VRhP in #62
functional: HSE06
calculated Eg: 0.35 eV

Ti4CN3 in #166, (01-18) face
functional: RPBE
adsorption energy of CO calculated with the RPBE functional: -0.51 eV

Td-tantalum iridium telluride
functional: r²SCAN+rVV10
density ρ: 9.15 g/cm3
energy relative to competing phases: -35 meV per atom
E_coh: 4.74 eV/atom
density of states at the Fermi energy: 0.15 per eV per atom

ZnPd7Se16O40 in #2
functional: HSE06+D3
net magnetic moment μ: 0.00 Bohr magnetons per atom

ZnTeO4 in #13, (010) face
functional: r2SCAN
surface energy: 0.70 J m⁻²

Na3GaS3 in #14
functional: r2SCAN
formation energy from the elements: -1.24 eV/atom

hexagonal sodium antimonide in #194
functional: r²SCAN+rVV10
calculated Eg: 0.98 eV
measured: band gap = 1.1 eV (α)

Zr3Se in P42/n
functional: r2SCAN
G: 54 GPa
E-modulus: 140 GPa

ordered Hf0.75Zr0.25N in #194, (10-12) face
functional: PBEsol
E_vac − EF: 2.95 eV

zincospiroffite (Zn2Te3O8)
functional: r²SCAN+rVV10
average volume per atom: 14.4 Å³/atom
measured: volume = 14.82 Å³/atom (diffraction)

WNi in #11
functional: r2SCAN
G: 85 GPa
E-modulus: 232 GPa

Zr4FeCo in I422, (110) surface
functional: RPBE
remark: on (110), N next to Zr, H to Fe and Zr
DFT-RPBE NH3 dissociation barrier starting from the gas-phase molecule: 0.07 eV
activation barrier Ea for NH3(ads) dissociation calculated with the RPBE functional: 0.79 eV
transition-state energy ETS for dissociative adsorption of NH3 with the RPBE functional: 0.066 eV
dissociative chemisorption energy of NH3 with fragments on neighbouring sites at the RPBE level: -1.66 eV